formula	space group	case	theory	result	experiment
WC-type NbN	P-6m2	-	DFT (LDA)	volume 10 Å³/atom	volume = 10.44 Å³/atom (diffraction)
Sc2GaAl	Cmmm	+2.4% equibiaxial strain in (100), other strain components zero	DFT-PBE	mean distance to the nearest neighbour 3.000 Å; shortest distance from Ga to its first shell of neighbours 3.000 Å; longest distance from Ga to its first shell of neighbours 3.220 Å	-
Pb2ZrTiO6	Pmm2	+0.75% biaxial strain in the (010) plane	DFT-PBEsol	longest distance from Pb to its first shell of neighbours 2.908 Å; strain normal to the (010) plane -0.520 %	-
PtHg3Se3Te	P4/mmm	on the lattice of PtPb3Se3Te	DFT (r2SCAN)	mean distance to the nearest neighbour 2.951 Å; mean distance from the Hg site to its 6 nearest neighbours 3.010 Å	-